[DFT-HSE06] orthorhombic TlAgSe (Pnma, orthorhombic), under biaxial strain of -2.4% in the (010) plane: volume = 24.5 Å³ per atom [experimental value: unstrained TlAgSe (Pnma): volume = 25.11 Å³/atom (diffraction)]
[PET-MAD-S 1.6 (machine-learned potential)] rhombohedral Cd4SSeTe2 (R3m, rhombohedral), under biaxial strain of +1% in the (0001) plane: energy relative to the unstrained cell = 1.426 meV/atom, mean in-plane stress, positive in tension = 0.732 GPa
[BEEF-vdW] berndtite (SnS2) (P-3m1, trigonal) (remark: without LO-TO splitting): highest zone-center phonon frequency = 330 cm⁻¹ [experimental value: highest zone-centre phonon = 339 cm⁻¹ (single crystal, room-temperature far-infrared reflectivity)]
[WC] orthorhombic Rh3Ca2 (Immm, orthorhombic) (remark: doubtful: it includes the strain energy of another functional's geometry): formation energy = -0.29 eV per atom